dititanium nitride (space group Cmcm, orthorhombic)
functional: LDA
formation energy: -1.6 eV atom⁻¹
experimental value: Ti2N (P42/mnm): formation enthalpy = -397.4 kJ/mol (handbook value quoted as experimental)

intermetallic YPt<sub>2</sub>Al<sub>3</sub> (space group P6/mmm, hexagonal)
functional: r2SCAN
formation energy: -1.1 eV atom⁻¹

magnesium cadmium tin antimonide (MgCdSn<sub>2</sub>Sb<sub>4</sub>) (space group I-4, tetragonal)
functional: PBEsol
formation energy: 0.0 eV atom⁻¹

Rb<sub>2</sub>Sn<sub>2</sub>PSb (space group P3m1, trigonal)
functional: LDA
formation energy: -0.3 eV atom⁻¹